PoHgSe2 in C2/m, sheet, 3 layers
functional: r²SCAN+D3(BJ)
electron affinity: 4.31 eV

NbSn2 in I4/mcm, (101) surface, 6.5 Å film
functional: r²SCAN
remark: doubtful: the cells may differ in a second way, such as a distortion that only some of them made, so their differences needn't come from the stated change
surface energy: 1.00 J/m2

rhombohedral ordered Cd₀.₄Zn₀.₆S₀.₂Te₀.₈ in #160, (112̄0) facet, 6.5 Å thick film
functional: HISS
remark: doubtful: it includes the strain energy of another functional's geometry
surface energy: 0.24 J/m2

triclinic ordered W₀.₇₅Mo₀.₂₅S₀.₇₅Te₁.₂₅ in #1, neutral tellurium vacancy (VTe) (site 1 of 5), 24-atom supercell, referenced to the pure elements
functional: LAK
remark: doubtful: it includes the strain energy of another functional's geometry
formation energy: 1.73 eV

HgZn3S4 in Pm, As substituting for S (site 5 of 8), 1 in 16
functional: HSE06
remark: doubtful: a missing or small moment may come from starting with too little spin, or none
computed widest gap near the Fermi level: 1.462 eV
computed gap between filled and empty levels: 0.000 eV
net spin moment of the cell: 0.000 μB
largest spin moment on one atom: 0.000 μB

tetragonal Y₂NiAl₈ in #123
functional: optB88-vdW
density of states within about 0.4 eV of the Fermi level: 0.313 states/eV per atom

tetragonal RuSn₂ in #140, rhodium substituting for ruthenium (RhRu), 1 of 8 replaced
functional: r²SCAN
lattice constant a: 6.387 Å
lattice constant c: 5.762 Å
mean distance from the doped site to its 10 nearest neighbours: 2.818 Å
change in volume per atom: 0.051 %

tetragonal TaRhCoZn in #119, (100) facet, 4.0 Å thick film
functional: r²SCAN
computed band gap: 0.00 eV

YAg8 in I4/mmm, (110) surface, 18.6 Å film
functional: HSE06
work function: 4.07 eV

tetragonal AuZn₄Ga in #123, germanium substituting for gallium (GeGa), 1 of 4 replaced
functional: rev-vdW-DF2
remark: doubtful: it includes the strain energy of another functional's geometry
substitution energy: 0.34 eV

tetragonal Ni₂CuIn in #119
functional: PBEsol+DMFT
largest lasting moment of a d shell in the paramagnet: 0.131 μB
largest instantaneous moment of a d shell: 0.974 μB

monoclinic Hf₃Zr₃CN₃ in #8, neutral zirconium-on-hafnium antisite defect (ZrHf) (next to 3 C and 3 N), 30-atom simulation cell
functional: GGA-PBEsol
density of states within about 0.4 eV of the Fermi level: 0.537 states/eV per atom

hexagonal MgFe₆P₄ in #187, zinc substituting for iron (ZnFe) (11-fold site), x_Zn = 8.33%
functional: GGA-PBEsol
density of states within about 0.4 eV of the Fermi level: 0.813 states/eV per atom
spin polarisation near the Fermi level: -12.49 %
net spin moment of the cell: 2.385 μB
largest spin moment on one atom: 0.980 μB

Y2ZrP3 in I4/mmm, neutral Zr interstitial, 30-atom cell, from the pure elements
functional: PET-MAD-S 1.6 (machine-learned potential)
formation energy: 3.46 eV

cubic CaAlF₆ in #225
functional: GGA-PBEsol
remark: without LO-TO splitting
highest zone-center phonon frequency: 593 cm-1

double perovskite Sr2AlTaO6 in Fm-3m, Ga substituting for Ta, 1 in 4
functional: r²SCAN
remark: doubtful
net spin moment of the cell: 2 μB

monoclinic Ga₂V₂O₇ in #12
functional: r²SCAN+rVV10
hole mass (harmonic mean over directions): 1.290 m_e
largest spin moment on one atom: 0.820 μB

rhombohedral RbLaTl₂I₆ in #146, indium substituting for thallium (InTl) (site 1 of 2), 1 of 6 replaced
functional: HSE06
substitution energy: 0.47 eV

Mg4IrRh3 in R-3m
functional: SevenNet-l3i5 (machine-learned potential)
volume: 15.3 Å³/atom

sillimanite (Al₂SiO₅), sulfur substituting for oxygen (SO) (next to 1 Si), 1 of 20 replaced
functional: RS-DDH
computed widest gap near the Fermi level: 7.498 eV
computed gap between filled and empty levels: 7.498 eV
experimental value: undoped Al2SiO5 (Pnma): band gap 9.1 eV (single crystal, XPS valence edge plus core-level electron energy loss onset)

hexagonal rubidium nickel tribromide (RbNiBr₃) in #194, (112̄0) facet, 7.2 Å thick film
functional: HSE06
remark: not the ground state
net magnetic moment: 0.40 μB/atom

tetragonal Fe₂Co₃Pt₅ in #123
functional: GGA-PBEsol
lowest optical phonon at the zone centre (negative if imaginary): 47.27 cm⁻¹

tetragonal Cu₄Si in #87
functional: HSEsol
density of states within about 0.4 eV of the Fermi level: 0.186 states/eV per atom

monoclinic Mg₆Cd₉BiSe₁₄ in #8
functional: LDA
remark: doubtful
largest spin moment on one atom: 0.071 μB